Co<sub>2</sub>PtNi<sub>8</sub> [C2/m, no. 12], (100)-oriented surface, film thickness 6.1 Å / DFT-PBEsol / WF: 4.62 eV
Nb<sub>2</sub>IrSi<sub>2</sub> [P4/mbm, no. 127], (100)-oriented surface, film thickness 9.2 Å / r2SCAN+SOC / E<sub>surf</sub>: 2.42 J/m²
Pd<sub>8</sub>SbP<sub>2</sub> [C2/m, no. 12], (100)-oriented surface, film thickness 10.6 Å / DFT-r2SCAN (remark: doubtful) / DOS near E<sub>F</sub> (about ±0.2 eV): 0.368 states/eV per atom
Sc2Ni6Ge [C2/m] / DFT (LDA) / DOS near E<sub>F</sub> (about ±0.4 eV): 0.716 states/eV per atom
AlGa2S3 [Cm] / DFT-r2SCAN / hole effective mass (harmonic mean over directions): 0.997 m0
Mo5Se8Te2, neutral Te-on-Se antisite (site 4 of 8) in a sheet, 30-atom cell / DFT (LDA) (remark: doubtful) / CBM depth below vacuum: 3.90 eV
ZnV<sub>2</sub>O<sub>4</sub> [R3m, no. 160] / N12 / maximum local spin moment: 1.834 Bohr magnetons; vs experimental value: ZnV2O4 (phase not stated): ordered moment = 0.8 μB (for V, 4.2 K)
SnGe<sub>2</sub>Si<sub>2</sub> [C2/m, no. 12], (100)-oriented surface, slab thickness 10.1 Å, H-passivated / N12 (remark: doubtful: it includes the strain energy of another functional's geometry) / excess energy per unit surface area vs. the bulk and free H<sub>2</sub> molecules: 0.392 J/m²
AlGe<sub>19</sub>Si<sub>4</sub> [P1, no. 1] / GFN1-xTB (tight binding) / calculated energy gap between occupied and unoccupied states: 0.000 eV
CsRbPtC<sub>2</sub> [P3m1, no. 156], (11-20)-oriented surface, film thickness 11.0 Å / DFT-r2SCAN / CBM depth below vacuum: 0.79 eV
Cs<sub>2</sub>V<sub>5</sub>O<sub>13</sub> [I4mm, no. 107], neutral v<sub>O</sub> (site 1 of 4), supercell size: 40 atoms, reference: pure elements / DFT-PBEsol / E<sub>f</sub>: 4.17 eV
MgMnGe [P4/nmm, no. 129] / MACE-MPA-0 (machine-learned potential) / volume: 16.7 A^3/atom; vs experimental value: volume = 17.21 Å³/atom (diffraction)